{"formula": "CaCuSiH", "sg": "P-6m2", "xc": "r²SCAN", "mean atomic volume [Å³/atom]": 14.2}
{"formula": "B1 magnesium telluride", "xc": "r²SCAN+rVV10", "mean atomic volume [Å³/atom]": 26.0, "lab value": "MgTe (P63mc): volume 33.00 Å³/atom (diffraction)"}